cubic Laves phase Rh2Sr / GGA-PBE / volume: 19.5 Å³/atom
NaNCS (space group R3m, #160) / PBE0 / calculated smallest direct gap: 6.162 eV
BeZnS2 (space group P3m1), -2% uniaxial strain along [0001] / rSCAN / volume: 16.8 Å³/atom
zinc-blende aluminium arsenide (space group F-43m, #216), -0.5% uniaxial strain along [001] / PBE+D3 (remark: doubtful: the result may have an error that comes from the set-up or the analysis) / electron effective mass: 0.33 m_e [measured: unstrained AlAs (F-43m): electron mass 0.71 m_e (density-of-states, X minimum)]
antifluorite sodium monosulfide (space group Fm-3m, #225), at 6 GPa / GGA-PBEsol / bulk modulus: 54 GPa [measured: Na2S (antifluorite, Fm-3m) at ambient pressure: bulk modulus 49.4 GPa]
B1 strontium monosulfide / r²SCAN / hole mass (harmonic mean over directions): 0.573 m_e
BN (space group F-43m), +1% biaxial strain in the (111) plane / WC / calculated band gap: 4.29 eV [measured: unstrained BN (zincblende, F-43m): band gap 6.4 eV (300 K, indirect)]
low quartz (silicon(IV) oxide), -1.2% biaxial strain in the (0001) plane / r²SCAN / calculated smallest direct gap: 6.808 eV [measured: unstrained SiO2 (P42/mnm): optical gap 8.75 eV (single crystal, 290 K, optical absorption threshold)]